{"compound": "LiZnAsO4", "space_group": "I-4", "method": "AM05", "remark": "without LO-TO splitting", "maximum zone-center phonon frequency (no LO-TO splitting) [cm⁻¹]": 744}
{"compound": "Fr2TlInCl6", "space_group": "Fm-3m", "method": "r²SCAN", "remark": "without LO-TO splitting", "maximum zone-center phonon frequency (no LO-TO splitting) [cm⁻¹]": 281}
{"compound": "Sn4ZnTe5", "space_group": "I4", "method": "r²SCAN", "remark": "without LO-TO splitting", "maximum zone-center phonon frequency (no LO-TO splitting) [cm⁻¹]": 146}
{"compound": "Sr3InO", "space_group": "Pm-3m", "system": "-1% isotropic strain within the (001) plane", "method": "r²SCAN", "remark": "without LO-TO splitting", "maximum zone-center phonon frequency (no LO-TO splitting) [cm⁻¹]": 242}
{"compound": "KNaCu2Se2", "space_group": "P-3m1", "method": "r²SCAN", "remark": "without LO-TO splitting", "maximum zone-center phonon frequency (no LO-TO splitting) [cm⁻¹]": 198}
{"compound": "SrAgPtSi2", "space_group": "I-4m2", "method": "GGA-PBEsol", "remark": "without LO-TO splitting", "maximum zone-center phonon frequency (no LO-TO splitting) [cm⁻¹]": 357}
{"compound": "Mg2PtSn", "space_group": "P4/mmm", "method": "PET-MAD-S 1.6 (machine-learned potential)", "remark": "without LO-TO splitting", "maximum zone-center phonon frequency (no LO-TO splitting) [cm⁻¹]": 261}
{"compound": "SrIr2O6", "space_group": "P-31m", "system": "shear strain of +5.4% between the [11-20] and [1-100] directions", "method": "SevenNet-0 (machine-learned potential)", "remark": "without LO-TO splitting", "maximum zone-center phonon frequency (no LO-TO splitting) [cm⁻¹]": 560}
{"compound": "Ta2NbRu", "space_group": "Fm-3m", "method": "r²SCAN", "remark": "without LO-TO splitting", "maximum zone-center phonon frequency (no LO-TO splitting) [cm⁻¹]": 235}
{"compound": "MnP-type nickel monosilicide", "space_group": "Pnma", "system": "+1% isotropic strain within the (100) plane", "method": "GFN1-xTB (tight binding)", "remark": "doubtful: it relaxed to a cell whose proportions differ from the given one's by over 8%; without LO-TO splitting", "maximum zone-center phonon frequency (no LO-TO splitting) [cm⁻¹]": 287, "measured": "NiSi (Pnma): highest zone-centre phonon = 398 cm⁻¹ (film, Raman scattering at room temperature)"}
{"compound": "Sc2PdAg", "space_group": "P4/mmm", "method": "vdW-DF-cx", "remark": "without LO-TO splitting", "maximum zone-center phonon frequency (no LO-TO splitting) [cm⁻¹]": 249}
{"compound": "CdHgSTe", "space_group": "Cm", "system": "shear strain of +2.4% between the [010] and [001] directions", "method": "PET-OMAD-S (machine-learned potential)", "remark": "without LO-TO splitting", "maximum zone-center phonon frequency (no LO-TO splitting) [cm⁻¹]": 273}